Computed values

compound	symmetry	method	result	observed
hexagonal TiMn2	P6_3/mmc, no. 194	PET-OMATPES (a learned potential that was trained on r2SCAN), at its own relaxed structure and not DFT's	atomic volume 14 Å³ per atom	volume 13.27 Å³/atom (diffraction)
Tl3AsS4	Pnma	r2SCAN+D4	length of lattice vector a 8.972 Å; lattice parameter b 10.883 Å; c lattice constant 9.178 Å	a = 8.894, b = 10.855, c = 9.079 Å (diffraction, on the paper's own axes)
Sr2InNbO6	P21/c	r2SCAN+D4	calculated minimum direct band gap 4.40 eV	-
tetragonal lanthanum oxide chloride	P4/nmm, no. 129	revTPSS	atomic volume 19 Å³ per atom	volume 19.46 Å³/atom (diffraction)